{"compound": "BiCu3Te3", "space_group": "R-3", "method": "r2SCAN+rVV10", "calculated band gap [eV]": 0.63}
{"compound": "Li3TaO4", "space_group": "P2/c", "method": "DD-RSH-CAM with spin-orbit coupling", "calculated band gap [eV]": 7.90, "experiment": "Li3TaO4 (alloy, Fm-3m): band gap = 4.65 eV"}
{"compound": "MgZn2Te3", "space_group": "Cc", "method": "hybrid DFT (HSE06)", "calculated band gap [eV]": 2.53}
{"compound": "Mn5Ir2", "space_group": "C2/m", "method": "DFT (r2SCAN)", "calculated band gap [eV]": 0.00}